UTiBr6 (space group C2/m) / r²SCAN+U+rVV10 shifted to the HSE06 gap / n (λ = 589 nm, E at 54° to a): 0.03 / b-axis refractive index at 589 nm: 1.95 / refractive index n for 589 nm light polarised at 35° to the c axis: 2.18
CsMn(HSO4)(SO4)·2H2O (space group P1) / r²SCAN+U shifted to the HSE06 gap / refractive index n for 589 nm light polarised at 19° to the c axis: 1.55 / n (λ = 589 nm, E at 7° to a): 1.56 / refractive index at 589 nm for light polarized at 30° to b: 1.58
bismuth hafnium niobium oxide (Bi3HfNbO9) (space group P21) / r²SCAN shifted to the HSE06 gap / refractive index at 589 nm normal to the ab plane: 2.34 / b-axis refractive index at 589 nm: 2.36 / RI at 589 nm (along a): 2.38
cesium calcium chromium hydride (CsCa2Cr2H11) (space group I4/mmm) / r²SCAN shifted to the HSE06 gap / ordinary refractive index at 589 nm: 1.88 / real part of the refractive index for E ∥ c at 589 nm: 1.89
RbH2PO4·H2O (space group P21/c) / r²SCAN shifted to the HSE06 gap / n (λ = 589 nm, E at 38° to a): 1.50 / refractive index n for 589 nm light polarised at 24° to the c axis: 1.51 / b-axis refractive index at 589 nm: 1.51
thallium manganese iron chloride (TlMnFeCl5) (space group P-1) / r²SCAN+U+rVV10 shifted to the HSE06 gap / refractive index at 589 nm for light polarized nearly perpendicular to the ab plane: 1.94 / refractive index at 589 nm for light polarized at 6° to b: 1.94 / n (λ = 589 nm, E at 14° to a): 1.95
lithium vanadium chloride (Li5VCl8) (space group Cmmm) / r²SCAN+U shifted to the HSE06 gap / RI at 589 nm (along a): 1.79 / b-axis refractive index at 589 nm: 1.74 / real part of the refractive index for E ∥ c at 589 nm: 1.81
Sn6SiO8 (space group P63mc) / r²SCAN shifted to the HSE06 gap / ordinary refractive index at 589 nm: 2.46 / real part of the refractive index for E ∥ c at 589 nm: 2.36
C19H16N2OS (space group P1) / r²SCAN+rVV10 shifted to the HSE06 gap / n (λ = 589 nm, E at 30° to a): 1.70 / refractive index n for 589 nm light polarised at 33° to the c axis: 1.99 / refractive index at 589 nm for light polarized at 53° to b: 2.11
C24H24N2O2 (space group P-1) / r²SCAN+rVV10 shifted to the HSE06 gap / refractive index at 589 nm for light polarized at 47° to b: 1.61 / n (λ = 589 nm, E at 11° to a): 1.86 / refractive index n for 589 nm light polarised at 34° to the c axis: 1.98
C10H20O2 (space group P21) / r²SCAN+rVV10 shifted to the HSE06 gap / n (λ = 589 nm, E at 31° to a): 1.57 / b-axis refractive index at 589 nm: 1.58 / refractive index n for 589 nm light polarised at 56° to the c axis: 1.58
C14H14ClNO5 (space group P21) / r²SCAN+rVV10 shifted to the HSE06 gap / b-axis refractive index at 589 nm: 1.61 / n (λ = 589 nm, E at 15° to a): 1.71 / refractive index n for 589 nm light polarised at 11° to the c axis: 1.87
C22H28N2O6 (space group P-1) / r²SCAN+rVV10 shifted to the HSE06 gap / n (λ = 589 nm, E at 47° to a): 1.71 / refractive index at 589 nm for light polarized at 37° to b: 1.74 / refractive index n for 589 nm light polarised at 15° to the c axis: 1.95
Fe3P6O20 (space group C2221) / r²SCAN+U shifted to the HSE06 gap / RI at 589 nm (along a): 1.50 / b-axis refractive index at 589 nm: 1.61 / real part of the refractive index for E ∥ c at 589 nm: 0.35
O2F (space group Cm) / r²SCAN+rVV10 shifted to the HSE06 gap / b-axis refractive index at 589 nm: 1.36 / refractive index n for 589 nm light polarised at 10° to the c axis: 1.48 / n (λ = 589 nm, E at 31° to a): 2.34
strontium aluminum telluride (SrAl4Te7) (space group Pmn21) / r²SCAN+rVV10 shifted to the HSE06 gap / RI at 589 nm (along a): 2.90 / b-axis refractive index at 589 nm: 2.79 / real part of the refractive index for E ∥ c at 589 nm: 2.80
CuSb2F8 (space group C2/m) / r²SCAN+rVV10 shifted to the HSE06 gap / refractive index n for 589 nm light polarised at 43° to the c axis: 1.63 / b-axis refractive index at 589 nm: 1.66 / n (λ = 589 nm, E at 26° to a): 1.81
thulium actinium tungsten oxide (TmAcWO6) (space group P312) / r²SCAN shifted to the HSE06 gap / ordinary refractive index at 589 nm: 2.09 / real part of the refractive index for E ∥ c at 589 nm: 2.04
β-CdP2 / r²SCAN shifted to the HSE06 gap / ordinary refractive index at 589 nm: 3.33 / real part of the refractive index for E ∥ c at 589 nm: 3.23 [measured: refractive index 3.422 (single crystal, at 632.8 nm, in the basal plane, 293 K), refractive index 3.281 (single crystal, at 632.8 nm, along c, 293 K)]
Al2Ca4Si2O11 (space group C2) / r²SCAN shifted to the HSE06 gap / n (λ = 589 nm, E at 9° to a): 1.76 / b-axis refractive index at 589 nm: 1.76 / refractive index at 589 nm for light polarized nearly perpendicular to the ab plane: 1.79
HgTlIF2 (space group P21/m) / r²SCAN+rVV10 shifted to the HSE06 gap / b-axis refractive index at 589 nm: 2.15 / n (λ = 589 nm, E at 42° to a): 2.22 / refractive index n for 589 nm light polarised at 30° to the c axis: 2.51
lead technetium fluoride (Pb2TcF8) (space group C2/m) / r²SCAN shifted to the HSE06 gap / b-axis refractive index at 589 nm: 1.70 / refractive index at 589 nm for light polarized nearly perpendicular to the ab plane: 1.71 / n (λ = 589 nm, E at 8° to a): 1.74
lithium copper fluoride (LiCuF3) (space group Cc) / r²SCAN shifted to the HSE06 gap / n (λ = 589 nm, E at 6° to a): 1.53 / refractive index at 589 nm for light polarized nearly perpendicular to the ab plane: 1.58 / b-axis refractive index at 589 nm: 1.58
C14H15NO2 (space group Aea2) / r²SCAN+rVV10 shifted to the HSE06 gap / RI at 589 nm (along a): 1.63 / b-axis refractive index at 589 nm: 2.07 / real part of the refractive index for E ∥ c at 589 nm: 1.85
Ca2K3SbO6 (space group C2/m) / r²SCAN shifted to the HSE06 gap / refractive index at 589 nm normal to the ab plane: 1.76 / RI at 589 nm (along a): 1.79 / b-axis refractive index at 589 nm: 1.79
Cd2GeI6 (space group R-3m) / r²SCAN+rVV10 shifted to the HSE06 gap / ordinary refractive index at 589 nm: 2.66 / real part of the refractive index for E ∥ c at 589 nm: 2.55
cesium tungsten selenide (Cs2WSe4) (space group Pnma) / r²SCAN+rVV10 shifted to the HSE06 gap / RI at 589 nm (along a): 2.62 / b-axis refractive index at 589 nm: 2.70 / real part of the refractive index for E ∥ c at 589 nm: 2.70
cesium platinum sulfide (Cs2Pt3S4) (space group Fmmm) / r²SCAN+rVV10 shifted to the HSE06 gap / RI at 589 nm (along a): 2.70 / b-axis refractive index at 589 nm: 2.71 / real part of the refractive index for E ∥ c at 589 nm: 2.57
CdK2Ge2O6 (space group C2221) / r²SCAN shifted to the HSE06 gap / RI at 589 nm (along a): 1.69 / b-axis refractive index at 589 nm: 1.70 / real part of the refractive index for E ∥ c at 589 nm: 1.69
Cs2MnO4 (space group Pnma) / r²SCAN+U shifted to the HSE06 gap / RI at 589 nm (along a): 1.97 / b-axis refractive index at 589 nm: 2.04 / real part of the refractive index for E ∥ c at 589 nm: 1.94
Sr2PaScBi4 intermetallic (space group P2/m) / r²SCAN+rVV10 shifted to the HSE06 gap / RI at 589 nm (along a): 2.89 / b-axis refractive index at 589 nm: 3.56 / refractive index at 589 nm normal to the ab plane: 3.50
calcium copper zinc arsenide (Ca3Cu2Zn2As4) (space group P-3m1) / r²SCAN shifted to the HSE06 gap / ordinary refractive index at 589 nm: 4.05 / real part of the refractive index for E ∥ c at 589 nm: 3.74